Computed values

Calculations on Ti4IrAg [P4/mmm, tetragonal] (8 GPa) with DFT-HSE06 yield a volume of 15.5 Å³/atom. Calculations on Co2AlRu3Cu2 [I4mm, tetragonal] with PET-OMat-S (machine-learned potential) yield a volume of 12.6 Å³/atom. With HSE06+BSE, we obtain for YHAt2 [P63/mmc] a refractive index at 589 nm with excitons of 2.764. With DFT-r2SCAN, we obtain for Mn3Si4 [I4/mmm] a density of states within about 0.2 eV of the Fermi level of 0.644 states/eV per atom. With TPSSh, we obtain for Ga3AlAs2Sb2 [Pmm2] (+1.6% biaxial strain in the (100) plane, other dimensions held) a calculated smallest direct gap of 0.575 eV. Calculations on AlB3AsSb3 [Pmm2, orthorhombic] with DFT-HSE06 yield a calculated smallest direct gap of 1.132 eV. With DFT-PBEsol, we obtain for CsNa2As [Fm-3m] a mean electron effective mass of 0.08 m_e. Calculations on BeGaAlSe4 [I-4, tetragonal] (+0.8% biaxial strain parallel to (001)) with r2SCAN+D3(BJ) yield an energy relative to the unstrained cell of 0.731 meV/atom and a mean in-plane stress, positive in tension of 0.655 GPa. Calculations on Hf2N2Se [P63/mmc, hexagonal] (+1.5% biaxial strain parallel to (0001)) with DFT-HSE06 (remark: without LO-TO splitting) yield a highest zone-center phonon frequency of 671 cm-1. With DFT-r2SCAN, we obtain for Pd2Mg3 [P-3m1, trigonal] (remark: without LO-TO splitting) a highest zone-center phonon frequency of 284 cm-1. Calculations on Pt2CoAl3 [P4/mmm, tetragonal] (uniaxial strain ε = +1.5% along [110]) with DFT-HSE06 yield a density of states within about 0.2 eV of the Fermi level of 0.240 states/eV per atom, an energy relative to the unstrained cell of 1.812 meV/atom and a uniaxial stress, positive in tension of 3.244 GPa. With DFT-PBEsol, we obtain for PtIrGe2 [Pmc21, orthorhombic] a phonon-limited resistivity at 300 K of 20.7 μΩ cm. With MACE-MPA-0 (machine-learned potential), we obtain for RbKS5 [Cm, monoclinic] a volume of 33.3 Å³/atom. With DFT-HSE06, we obtain for hexagonal LiO [P63/mmc, hexagonal] (+1.6% biaxial strain parallel to (0001)) a calculated band gap of 4.29 eV. Experiment gives unstrained LiO (P63/mmc) an optical gap of 3.0 eV (powder, 295 K, UV/Vis diffuse reflectance). Calculations on Al2B2P3As [P3m1, trigonal] (+3% shear, axes [0001] and [11-20]) with DFT-PBEsol (remark: without LO-TO splitting) yield a highest zone-center phonon frequency of 711 cm-1. Calculations on La4Se3O4 [Amm2] with OFR2 yield a volume of 20.5 Å³/atom. As measured, it has a volume of 21.19 Å³/atom (diffraction). Calculations on AgCuF6 [R-3, rhombohedral] (+1.2% biaxial strain parallel to (11-20)) with DFT-PBEsol yield a volume of 13.7 Å³/atom. With DFT-HSE06, we obtain for VZn [P21/m, monoclinic] (using the VCu cell parameters) a density of states within about 0.2 eV of the Fermi level of 0.531 states/eV per atom. With DFT-PBEsol, we obtain for Sb4Al3PAs6 [R3m, rhombohedral] (remark: doubtful: it relaxed to a cell whose proportions differ from the given one's by over 8%) a density of states within about 0.4 eV of the Fermi level of 0.224 states/eV per atom. With LAK, we obtain for Sc3Ir2Cu [P4/mmm, tetragonal] a formation energy of -0.90 eV/atom. With MACE-MPA-0 (machine-learned potential), we obtain for CoIr3 [P4/mmm] a volume of 13.7 Å³/atom. Calculations on SrClI [P4/nmm, tetragonal] with evGW0@r2SCAN yield a calculated smallest direct gap of 6.415 eV. With SOGGA11, we obtain for In3GaAs3Sb [Pm, monoclinic] (uniaxial strain ε = -0.75% along [001]) a volume of 28.9 Å³/atom. With DFT (LDA), we obtain for Al4CO4 [I-4] a hole mass (harmonic mean over directions) of 4.930 m_e. Calculations on Au2AgZn [P4/mmm] (at 6 GPa) with DFT-PBEsol yield a volume of 15.6 Å³/atom. With revTPSS, we obtain for Ruddlesden–Popper Ba3Hf2S7 [I4/mmm, tetragonal] a mean electron effective mass of 0.25 m_e. With DFT-HSE06, we obtain for Li2IBr [I-42d] a calculated band gap of 5.45 eV. With r2SCAN+rVV10, we obtain for Cu2Sb-type MnAlGe [P4/nmm] (at 10 GPa) a volume of 13.7 Å³/atom. As measured, MnAlGe (P4/nmm) at ambient pressure has a volume of 15.15 Å³/atom (diffraction). Calculations on NiAl4Si [P4/mmm, tetragonal] with AM05 yield a density of states within about 0.2 eV of the Fermi level of 0.321 states/eV per atom. Calculations on RhSb [P213] with PET-OMat-S (machine-learned potential) yield a volume of 18.5 Å³/atom. In experiments on RhSb (Pnma), the volume is 18.23 Å³/atom (diffraction). With optPBE-vdW, we obtain for Mg2PbI6 [C2/m, monoclinic] a mean electron effective mass of 0.58 m_e. Calculations on Al4NP2As [Pmm2, orthorhombic] (ε = +1% along [001], all other strain components zero) with HISS+SOC yield a calculated smallest direct gap of 1.813 eV.